First-principles data

Q: What does r²SCAN give for HfWMoC2 [R3m, no. 160] (same cell size and shape as TiWMoC2)?
A: The calculated VBM–CBM gap is 0.00 eV.

Q: What does revPBE give for anti-CdI2-type ditantalum carbide?
A: The mean atomic volume is 14.1 A^3/atom.
In experiments on it, the volume is 13.77 Å³/atom (293 K, diffraction).

Q: What does PBEsol give for Ti2Cd [I4/mmm, no. 139] (under biaxial strain of +0.8% in the (001) plane) (remark: doubtful)?
A: The free-carrier plasma energy in the ab plane is 3.299 eV.

Task: estimate the PBEsol result for L21 HfPd2Al (pressure: 4 GPa).
Answer: N(E) within ~0.2 eV of EF 0.576 states/eV per atom and average electron speed at the Fermi level 4.673 10⁵ m/s

Task: estimate the PET-OMAD-S (machine-learned potential) result for ordered Ta0.75Nb0.25C [I4/mmm, no. 139].
Answer: c44 103.7 GPa, ν (Hill average) 0.286, longitudinal sound velocity vl (polycrystalline) 6.197 km/s, speed of sound (shear waves, polycrystal) 3.392 km/s and θD from elastic constants 506.9 K

Task: estimate the PBEsol result for MoZr3N4 [P-6m2, no. 187] (same cell size and shape as HfZr3N4).
Answer: mean nearest-neighbor separation 2.250 angstrom and average distance from the Mo site to its 6 nearest neighbors 2.217 angstrom

Q: What does rev-vdW-DF2 give for GeSi3 [P-4m2] (+1.5% shear strain between [110] and [001])?
A: The calculated VBM–CBM gap is 0.27 eV.

Q: What does PBEsol give for ordered Nb0.5Ta0.5N [P-3m1, no. 164] (same cell size and shape as HfTaN2)?
A: The N(E) within ~0.2 eV of EF is 0.350 states/eV per atom, the average electron speed at the Fermi level is 3.887 10⁵ m/s, the polarization-averaged intraband plasma energy is 4.404 eV, the free-carrier plasma energy in the ab plane is 4.688 eV, the c-axis Drude plasma frequency is 3.770 eV and the product of resistivity and electron mean free path, averaged over directions is 14.29 10⁻¹⁶ Ω m².

Q: What does PBEsol give for ordered BeSe0.5S0.5 [P-4m2, no. 115] (superlattice with a 4 + 4 repeat)?
A: The mean κ_lat (T = 300 K) is 61.85 W m-1 K-1, the κL (⊥ c, 300 K) is 75.79 W m-1 K-1, the phonon thermal conductivity along the c-axis at 300 K is 33.97 W m-1 K-1 and the Tr(κL)/3 at 300 K with zero isotopic mass variance is 87.54 W m-1 K-1.

Q: What does r²SCAN give for CuAu-ordered GaP0.5As0.5 [P-4m2, no. 115] (under biaxial strain of +2.25% in the (001) plane)?
A: The calculated VBM–CBM gap is 1.21 eV.
As measured, unstrained GaP0.5As0.5 (alloy, F-43m) has a band gap of 2.0 eV (300 K).

Q: What does LDA give for TiMo [Pm-3m, no. 221]?
A: The mean atomic volume is 14.9 A^3/atom.

Task: estimate the PBEsol result for Ga3BP4 [P-43m, no. 215] (remark: doubtful).
Answer: direction-averaged optical dielectric constant 11.14 and direction-averaged n(0) 3.338

Task: estimate the GFN1-xTB (tight binding) result for zinc-blende AlP [F-43m] (+2% biaxial strain in the (001) plane).
Answer: mean atomic volume 21.9 A^3/atom

Task: estimate the PBE result for FeSi-type osmium monosilicide [P2_13, no. 198].
Answer: mean atomic volume 13.7 A^3/atom
Experiment gives it a volume of 13.22 Å³/atom (diffraction).

Task: estimate the r²SCAN result for antiperovskite Ni3InN.
Answer: N(E) within ~0.2 eV of EF 0.323 states/eV per atom, polarization-averaged intraband plasma energy 3.011 eV and product of resistivity and electron mean free path, averaged over directions 20.80 10⁻¹⁶ Ω m²

Task: estimate the PBE+rVV10L+U result for wurtzite ZnS [P63mc] (at 4 GPa).
Answer: mean atomic volume 18.2 A^3/atom
Measurements on ZnS (P63mc) at ambient pressure find a volume of 19.81 Å³/atom (diffraction).